Calculated properties

| Formula | Symmetry | Case | experiment | Method | Remark | Result |
|---|---|---|---|---|---|---|
| AgAuSr | No. 62 | Ba_Sr center, substituted fraction x = 1/8 | - | r2SCAN | - | lattice parameter a 7.638 Å; lattice parameter b 4.763 Å; c lattice constant 8.322 Å; average distance from the dopant site to its 16 nearest neighbors 3.589 Å; change in cell volume per atom 1.365 % |
| (001)-oriented BrCs2Hg surface | No. 63 | thickness t = 5.2 Å | - | PBEsol | - | work function Φ 1.94 eV |
| CaMg6La | P-6m2 | neutral Mg-on-La antisite, 48-atom cell | - | HSE06 | - | density of states within about 0.4 eV of the Fermi energy 0.563 states/eV per atom |
| SeTa2 | No. 129 | Zn_Ta center (14-fold site), substituted fraction x = 1/16 | - | rVV10 | - | density of states within about 0.4 eV of the Fermi energy 0.591 states/eV per atom |
| ClO2SbSr | No. 11 | - | - | PBEsol | - | shear sound speed (polycrystalline) 2.031 km/s; θ_D from the mean sound velocity 245.3 K |
| AlO4Pt | No. 47 | - | - | TPSS | - | density of states within about 0.4 eV of the Fermi energy 0.516 states/eV per atom |
| ZrNbSe4 | - | sheet | - | r2SCAN | - | lattice parameter a 3.643 Å; lattice parameter b 6.349 Å; height difference Δz between the highest and lowest atoms 3.236 Å |
| PdTiZn2 | No. 216 | Ag_Pd center, substituted fraction x = 1/8 | - | HSE06 | - | density of states within about 0.4 eV of the Fermi energy 0.329 states/eV per atom |
| Br2ClSc2 | No. 12 | Li_i^{×} center, 30-atom host supercell, chemical potentials taken from the elemental phases | - | rVV10 | - | formation energy E_f -0.46 eV |
| (100)-oriented B2IrNi3 surface | No. 12 | thickness t = 11.3 Å | - | PBEsol | - | E_surf 2.27 J m-2 |
| (0001)-oriented Fr2RbSb surface | No. 194 | thickness t = 6.0 Å | - | mBEEF | doubtful: it includes the strain energy of another functional's geometry | E_surf 0.11 J m-2 |
| HgZn4S2Te3 | R3m | - | - | PBEsol | - | lowest zone-centre optic mode frequency (negative when imaginary) 18.32 cm^-1 |
| Ca3Ir4Ge4 | I-43m | neutral B interstitial, 33-atom cell | - | SG4 | - | density of states within about 0.4 eV of the Fermi energy 0.340 states/eV per atom |
| Ga2Mg6Pt | No. 189 | Cu_Pt center, Cu doping level: 25% | - | PBEsol | - | density of states within about 0.4 eV of the Fermi energy 0.346 states/eV per atom |
| GaIn6Sb7 | No. 12 | Sn_In center (site 1 of 3), substituted fraction x = 1/18 | - | HISS | - | density of states within about 0.4 eV of the Fermi energy 0.505 states/eV per atom |
| (010)-oriented La3NiPt2Sn2Zn surface | No. 38 | thickness t = 6.5 Å | - | PBEsol | - | work function Φ 2.56 eV |
| HgLi2SnTe4 | No. 121 | Cd_Hg center, substituted fraction x = 1/4 | - | PBEsol | - | theoretical largest spacing between adjacent energy levels near the Fermi level 0.523 eV; theoretical occupied-unoccupied gap 0.523 eV |
| Ag5Al2 | P-1 | - | - | HSE06 | - | density of states within about 0.4 eV of the Fermi energy 0.241 states/eV per atom |
| thortveitite-type Ge2O7Sc2 | - | Cd_Sc center, substituted fraction x = 1/6 | - | Hartree-Fock | - | total spin moment per cell 1 μB; maximum local spin moment 0.500 μB |
| CuNi2Ti | No. 59 | - | - | LDA | - | density of states within about 0.2 eV of the Fermi energy 0.548 states/eV per atom |
| AlPd2Sc4 | No. 166 | Al_i^{×} center, 28-atom simulation cell | - | r2SCAN | - | maximum host-atom displacement 3.083 Å |
| MnN3SrZr | - | (110)-oriented film, about 9 Å thick, orientation given in the ordered crystal's axes, with lead in place of the outermost strontium | - | HSE06 | - | magnetization M 0.39 Bohr magnetons per atom |
| Mn3B2 | P4/mbm | - | - | PET-OMat-S (machine-learned potential) | - | E_form -0.42 eV/atom |
| Ge2Si | P31m | neutral Ge vacancy (next to 4 Ge), 36-atom cell | - | r2SCAN | doubtful | total spin moment per cell 0.249 μB; maximum local spin moment 0.041 μB |
| Ta5W | No. 65 | Ta_W^{×} center, 24-atom cell, Ta-rich growth conditions | - | r²SCAN+SOC | doubtful: it includes the strain energy of another functional's geometry | formation energy E_f 0.04 eV |
| Sr2PtSn6 | P-3m1 | (0001) surface, 12.0 Å film | - | LDA | - | work function Φ 4.44 eV |
| Sn3Si11C2 | P3m1 | Ge substituting for Sn (site 1 of 3), 1 in 9 | - | r2SCAN | - | density of states within about 0.4 eV of the Fermi energy 0.087 states/eV per atom |
| (001)-oriented InMoO4 surface | No. 14 | thickness t = 7.3 Å | - | HSE06 | - | theoretical band gap 2.22 eV |
| B2OsPu | No. 62 | Ta_Pu center, substituted fraction x = 1/8 | - | rVV10 | doubtful: it includes the strain energy of another functional's geometry | energy of substitution 0.59 eV |
| RbK4F5 | C2/m | - | - | HISS | - | theoretical direct band gap 9.093 eV |
| kesterite-type Cu2Se4SnZn | - | Bi_Sn center, substituted fraction x = 1/4 | undoped Cu2Se4SnZn (tetragonal (kesterite or stannite), I-4): band gap 0.95 eV (300 K, spectroscopic ellipsometry) | HSE06 | - | theoretical largest spacing between adjacent energy levels near the Fermi level 0.376 eV; theoretical occupied-unoccupied gap 0.000 eV |
| MgPt2Sc2 | No. 127 | - | - | TM | doubtful | density of states within about 0.2 eV of the Fermi energy 0.832 states/eV per atom |